Simulation summary

formula, symmetry, system, functional, result, lab value
Ba2 Cu1 Ga1, R3m, -, r2SCAN+rVV10, energy of formation -0.24 eV/atom, -
AgNpO4, P21/c, -, r2SCAN, volume 14.9 Å³/atom, -
Ba3 La4 O9, R3, -, HSE06, net moment 0.00 μB/atom, -
Al1 Tc2 (103), I4/mmm, -, r2SCAN, work function 4.88 eV, -
calcite-type InBO3, R-3c, -, HSE06, "complexity factor of the electrons in HSE06 1; electron mass in HSE06, in the lightest direction 0.41 mₑ; electron mass in HSE06, in the heaviest direction 0.64 mₑ; assured complexity factor of the electrons in HSE06 1; assured density-of-states mass of the electrons in HSE06 0.47 mₑ; least vertical distance from the electrons' band to the next, near its edge, in HSE06, up to 5 eV 3.43 eV", -
Bi1 Nb1 O8 Zr2, P-1, -, G0W0 with spin-orbit coupling, computed band gap 4.24 eV, -
Bi2(SeO3)2(SeO4), C2/c, -, r2SCAN+rVV10, computed band gap 4.02 eV, -
Ga5 Ir1 U1, P4/mmm, -, PBEsol, shear modulus 80 GPa; Young's modulus 197 GPa, -
Pt3 Sc2 Si5, Ibam, -, r2SCAN, energy of formation -0.87 eV/atom, -
Si1 Ta1 Zr1, I4/mmm, -, PBEsol, density 9.38 g/cm³; energy above competing phases 18 meV/atom; states at Fermi level 0.48 per eV per atom, -
Ga2 In1 N3 (010), Cmc21, -, r2SCAN+rVV10, surface energy 1.90 J/m2, -
Ga1 Ru2 Y2, Immm, -, r2SCAN, density 7.47 g/cm³; energy above competing phases 9 meV/atom; cohesive energy 5.24 eV/atom; states at Fermi level 0.71 per eV per atom, -
Ca1 Mg1 Pb1 (101), Pnma, -, r2SCAN, work function 3.07 eV, -
ZrPd3, Pm-3m, -, r2SCAN, shear modulus 82 GPa; Young's modulus 214 GPa, -
Ta4N5, I4/m, -, r2SCAN+rVV10, bulk modulus 319 GPa, -
Ag1 Ca1 Pb1, P-6m2, -, r2SCAN, density 7.64 g/cm³; energy above competing phases -24 meV/atom; cohesive energy 3.06 eV/atom; states at Fermi level 0.25 per eV per atom, -
zinc aluminate spinel, -, -, r2SCAN+U, shear modulus 110 GPa; Young's modulus 281 GPa, "shear modulus = 95.1 GPa (gahnite, Voigt-Reuss-Hill average, Brillouin scattering), Young's modulus = 242 GPa (spinel, ceramic, fully dense)"
Cd2Zn2Te3Se, C2, -, DD-r2SCANH with spin-orbit coupling, computed band gap 1.82 eV, -
CdI2-type platinum dioxide (0001), -, -, r2SCAN+rVV10, ionization energy 7.22 eV, -
S1 Si1 Y2, Cmcm, neutral sulfur vacancy defect, r2SCAN, change of the net moment by a vacancy 0.00 μB, -
Er1 Ir1 Sn1 (30-32), P-62m, -, r2SCAN, work function 3.98 eV, -
Al2 Ir2 Nd1, P4/nmm, -, r2SCAN, energy of formation -0.96 eV/atom, -
Gd6 Ni1 Te2, P-62m, hydrogen in an interstitial position, r2SCAN, binding energy of one added H atom 0.90 eV; volume that one added H atom takes up 1.5 Å³; change of the cell's net moment with one H atom added -0.68 μB, -
gallium arsenate (GaAsO4), C2221, -, HSE06, volume 15.8 Å³/atom, "GaAsO4 (P3121): volume = 13.63 Å³/atom (293 K, diffraction)"